DFT results

monoclinic MgGe2HgTe4 in P2/m, #10 (at the lattice parameters of MgSn2HgTe4) was studied in rVV10, where its theoretical band gap equals 0.00 eV. monoclinic lead oxide (Pb2O3) in P2_1/c, #14 (+3% strain along [100], no Poisson relaxation) was studied in DFT (PBEsol), where its theoretical band gap equals 1.06 eV. orthorhombic CdSiPBi in I2_12_12_1, #24 (uniaxial strain ε = +1.2% along [010]) was studied in CAM-B3LYP, where its theoretical band gap equals 2.60 eV. Mo in Im-3m (+1.5% uniaxial strain along [001]) was studied in DFT (LDA), where its theoretical band gap equals 0.00 eV. Measurements on unstrained Mo (Im-3m) find a band gap of 0 eV (a metal, no gap). Within DFT (LDA), Mo3W2Al in P4/mmm is found to have a theoretical band gap of 0.00 eV. trigonal rubidium silver lead fluoride (RbAgPbF6) in P312, #149 was studied in DD-r²SCANH+SOC, where its theoretical band gap equals 6.18 eV. monoclinic Rb2Zn2OSe2 in C2/m, #12 was studied in HISS, where its theoretical band gap equals 3.49 eV. Within hybrid DFT (HSE06), tetragonal NbAl intermetallic in P4/nmm, #129 is found to have a theoretical band gap of 0.00 eV. Within DFT (r2SCAN), monoclinic indium gold iodide (InAuI2) in C2/m, #12 (+1% strain along [100], no Poisson relaxation) is found to have a theoretical band gap of 0.66 eV. Within DFT (r2SCAN), rhombohedral TaHfCN in R3m, #160 is found to have a theoretical band gap of 0.00 eV. Within M11, orthorhombic Cs2Au2Se3S in Amm2, #38 is found to have a theoretical band gap of 5.81 eV. Within HISS+SOC, SrLa2S2F4 in I4/mmm (-1% biaxial strain in the (001) plane) is found to have a theoretical band gap of 2.99 eV.